DFT results

Formula  Space group  Functional  Result  expt.
EuIr2Si2  I4/mmm  r²SCAN  unscreened plasma frequency 3.19 eV; root mean square (RMS) electron velocity on the Fermi surface 3.67 ×10⁵ m/s; product of resistivity and mean free path 18.9 ×10⁻¹⁶ Ω m²; minimum plasma frequency 2.80 eV; maximum plasma energy ħω_p 3.85 eV; ρλ product along the best axis 13.1 ×10⁻¹⁶ Ω m²  plasma energy 3 eV (single crystal, infrared reflectivity)
La2RuSn2  C2/m  r²SCAN  ⟨q_Bader⟩(La) 1.34 e; ⟨q_Bader⟩(Ru) -0.98 e; ⟨q_Bader⟩(Sn) -0.85 e  -